monoclinic Al1 As2 Ga2 In2 Sb3 in #8 | PBEsol+D3(BJ) (remark: doubtful: it includes the strain energy of another functional's geometry) | ΔHf: -0.1 eV/atom
cubic distrontium germanide (Sr₂Ge) in #225 | PBEsol (remark: without LO-TO splitting) | maximum zone-center phonon frequency (no LO-TO splitting): 118 cm^-1
RbBa2TaO5 in Immm, +1.6% biaxial strain in the (010) plane, other dimensions held | r²SCAN+D3(BJ) (remark: without LO-TO splitting) | maximum zone-center phonon frequency (no LO-TO splitting): 670 cm^-1
cubic Cl6 Cs2 Ge1 Mg1 in #225 | r2SCAN | directionally averaged hole effective mass (harmonic mean): 1.385 m₀
trigonal dimagnesium titanate (Mg₂TiO₄) in #164, +4.5% [11̄00]/[0001] shear strain | r2SCAN | strain-induced change in total energy: 3.147 meV atom⁻¹ | shear stress component: 2.023 GPa
rhombohedral hafnium(IV) selenide (HfSe₂) in #166, at 1 GPa | rev-vdW-DF2 (remark: doubtful: two programs disagree under rev-vdW-DF2) | calculated energy gap: 0.2 eV; vs observed: HfSe2 (1T) at ambient pressure: band gap 1.1 eV (indirect)
zinc-blende AlAs in F-43m | GFN1-xTB (tight binding) | average volume per atom: 22 Å³ per atom; vs observed: volume 22.67 Å³/atom (diffraction)
B3N2As in I-4m2 | r2SCAN | lattice parameter a: 2.846 angstrom | unit cell dimension c: 12.15 angstrom | ρ_calc: 4.571 g cm⁻³ | average nearest-neighbor distance: 1.707 angstrom | smallest first-neighbour distance of nitrogen: 1.657 angstrom | maximum distance from N to its first-shell neighbors: 1.659 angstrom
tetragonal Ba2 Ge1 N4 Si1 in #82 | r2SCAN | lowest q = 0 optical phonon frequency ν_opt (minus sign if imaginary): 109.6 cm^-1 | average ε∞: 5.662 | static refractive index n(0) averaged over directions: 2.380 | ne − no: -0.100
rhombohedral Al2 As3 In3 P2 in #160 | PBEsol | average volume per atom: 25 Å³ per atom
CdZnS2 in P-4m2, at 0.5 GPa | PBE0 | calculated min. direct gap: 3.147 eV
rhombohedral Ag1 Ba2 Cd3 in #166 | r2SCAN | DOS within ~0.2 eV of EF: 0.822 states/eV per atom | direction-averaged Drude plasma frequency: 4.151 eV | ab-plane unscreened plasma frequency: 4.315 eV | ħω_p,c: 3.802 eV | orientation-averaged ρλ product: 14.11 10⁻¹⁶ Ω m² | in-plane ρλ product: 12.78 10⁻¹⁶ Ω m²